* TaPt3Se8 [C2/m], +0.8% uniaxial strain along [001]: HSE06+D3(BJ) calculated E_gap 0.00 eV
* L11 PtCo [R-3m]: r2SCAN DOS near E_F (about ±0.2 eV) 0.896 states/eV per atom, average electron speed at the Fermi level 4.307 10⁵ m/s, spin polarisation of the electronic states near the Fermi level -63.18 %, largest local magnetic moment (spin contribution) 2.043 μB; vs measured: PtCo (CuAuI type, P4/mmm): ordered moment 1.6 μB (for Co, atomically ordered)
* double perovskite MgLa2GeO6, -3% biaxial strain in the (0001) plane: HSE06+BSE n_BSE(589 nm) 2.141
* CaF2 [P6_3/mmc]: DD-RSH-CAM calculated E_gap 11.72 eV; vs measured: CaF2 (Fm-3m): band gap 12.0 eV
* Ta7Si [I4/mmm]: MACE-MPA-0 (machine-learned potential) (remark: without LO-TO splitting) maximum zone-center phonon frequency (no LO-TO splitting) 233 1/cm
* NbMo2PtSe8 [P2/m]: r2SCAN+rVV10 crystal density 7.131 g/cm^3, mean nearest-neighbor separation 2.552 Å, unit-cell parameter a 5.975 Å, b lattice parameter 3.492 Å, lattice parameter c 12.41 Å, ∠(a, c) of the conventional cell 90.64 deg
* La2NiSnO6 [P4/mmm], at 1.5 GPa: r2SCAN magnetic moment per atom 0.20 Bohr magnetons per atom
* TiPbSe [P4/nmm]: LDA calculated E_gap 0.00 eV
* CrFCl2 [Immm], +1% biaxial strain in the (001) plane: DD-r2SCANH magnetic moment per atom 0.75 Bohr magnetons per atom
* NaSrHgBi [F-43m], -3% biaxial strain in the (001) plane: PBEsol strain energy E_s 11.18 meV per atom, avg. in-plane stress (+ = tension) -2.002 GPa
* MnPdNi [C2/m], at 7.5 GPa: r2SCAN magnetic moment per atom 1.62 Bohr magnetons per atom
* Mo5RuGe2 [P-4m2]: PBEsol B_0 259 GPa